Cu₃PSb [P-6m2, no. 187], pressure: 5 GPa by revPBE+D3(BJ) => volume 17.1 Å³ per atom
Sc₈P₃I₃ [C2/m, no. 12] by DFT-r2SCAN => density of states within about 0.4 eV of the Fermi level 0.702 states/eV per atom
Sc₂InAl₂N₅ [I4/mmm, no. 139] by MACE-MPA-0+D3(BJ) (machine-learned potential) => volume 10.6 Å³ per atom
TaAs [P6₃mc, no. 186] by HSEsol => calculated band gap 0.00 eV
NbTi3Si4 [Pm] by DFT-PBEsol => calculated band gap 0.00 eV
NaSbBr2Cl2 [Pm], +3% biaxial strain in the (100) plane by PBE+D3(BJ) => calculated band gap 1.61 eV
Co₂Ti₂SiGe [P-6m2, no. 187], in the Co₂Ni₂SiGe lattice by DFT-r2SCAN => density of states within about 0.2 eV of the Fermi level 0.845 states/eV per atom, spin polarisation near the Fermi level -28.05 %, largest spin moment on one atom 1.484 μB
GeSiN2O [Cm], -2.4% biaxial strain in the (100) plane by DFT-PBE => energy relative to the unstrained cell 13.03 meV/atom, mean in-plane stress, positive in tension -6.365 GPa
BiCrO3 [R32], -3% uniaxial strain along [0001] by DFT-PBE => largest spin moment on one atom 3.022 μB [measured: unstrained BiCrO3 (C2/c): ordered moment = 2.55 μB (for Cr, by neutron diffraction)]
RhCo3 [Pmm2], -3% uniaxial strain along [001] by DFT-PBE => volume 11.7 Å³ per atom
NbS₂, two-dimensional (2D) nanosheet by DFT-PBEsol => work function 6.11 eV
14H-SiC by DFT-PBEsol => lattice constant a 3.081 Å, lattice constant c 35.26 Å, density 3.216 g/cm³, mean distance to the nearest neighbour 1.886 Å, shortest distance from Si to its first shell of neighbours 1.885 Å, longest distance from Si to its first shell of neighbours 1.894 Å [measured: a = 3.08, c = 35.277 Å (diffraction); SiC (phase not stated): density = 3.17 g/cm³ (298 K, synthetic)]
Ru₉Pt [P-6m2, no. 187] by optB88-vdW => calculated band gap 0.00 eV
LiFeS2 [P-3m1] by DFT-PBE => density of states within about 0.2 eV of the Fermi level 0.920 states/eV per atom, mean Fermi velocity 1.110 10⁵ m/s, spin polarisation near the Fermi level -99.35 %, largest spin moment on one atom 0.943 μB
HfSi₂O₆ [C222, no. 21], uniaxial [010] strain of -1% by DFT-PBE => energy relative to the unstrained cell 0.390 meV/atom, uniaxial stress, positive in tension -0.742 GPa
WBiI [P-6m2, no. 187], pressure: 2 GPa by rev-vdW-DF2 => lattice constant a 3.367 Å, lattice constant c 14.98 Å, density 11.73 g/cm³, mean distance to the nearest neighbour 2.854 Å, shortest distance from W to its first shell of neighbours 2.819 Å, longest distance from W to its first shell of neighbours 2.889 Å
In₄PN₃ [P-43m, no. 215] by PBE+D3(BJ) => volume 18.2 Å³ per atom
Cu₄In₃GaO₈ [P2/m, no. 10], uniaxial [100] strain of +2% by DFT-HSE06 => calculated band gap 1.74 eV
BaCaTi₂O₆ [P4/mmm, no. 123], (001)-plane biaxial strain: -0.75% by DFT-PBEsol => mean electron mass 0.54 electron masses
CdSc₂S₄ [I-4, no. 82] by WC => volume 25.4 Å³ per atom
c-In₂O₃ by DFT-PBE => volume 13.6 Å³ per atom [measured: volume = 12.94 Å³/atom (diffraction)]
HfZrS₂Se₂ [P-3m1, no. 164], (0001)-plane biaxial strain: +1% by PBE+D3(BJ) (remark: without LO-TO splitting) => top optical phonon 311 cm⁻¹
TiO2-II [Pbcn], +1.6% uniaxial strain along [001] by GW (G0W0 from PBE) => calculated band gap 3.85 eV [measured: TiO2 (Pbcn): band gap = 3.18 eV (powder, nanostructure, valence-loss EELS and UV-VIS diffuse reflectance)]
NbMo2 [Fmmm] by DFT-PBE => lattice constant a 3.205 Å, lattice constant b 4.565 Å, lattice constant c 13.51 Å, density 9.570 g/cm³, mean distance to the nearest neighbour 2.730 Å
γ-CuI [F-43m, no. 216], pressure: 8 GPa by DFT-HSE06 => calculated band gap 3.02 eV [measured: CuI (F-43m) at ambient pressure: band gap = 3.0 eV (approximate)]
SnBiSbTe₄, two-dimensional (2D) nanosheet by DFT-PBE => ionization potential 5.10 eV
Pb₄MgS₄Se [Cm, no. 8] by PET-OMat-S (machine-learned potential) => lowest optical phonon at the zone centre (negative if imaginary) 39.64 cm⁻¹
SrZn2N2 [P-3m1] by DFT-r2SCAN => calculated smallest direct gap 0.935 eV [measured: band gap = 1.6 eV (powder)]
Co₃PtSi₄ [R3, no. 146] by DFT (LDA) (remark: doubtful: it includes the strain energy of another functional's geometry) => energy of formation -0.65 eV per atom
WTiGe₂ [Pmm2, no. 25], uniaxial [001] strain of -2.25% by PET-MAD-S 1.6 (machine-learned potential) => volume 15.6 Å³ per atom
CdZn₃Te₄ [P3m1, no. 156], [0001] axis strained by +1.5%, remaining dimensions unchanged by PBE+D4 => energy relative to the unstrained cell 1.899 meV/atom, uniaxial stress, positive in tension 1.343 GPa
B₂NP [P3m1, no. 156] by DFT-PBEsol => lowest optical phonon at the zone centre (negative if imaginary) 266.1 cm⁻¹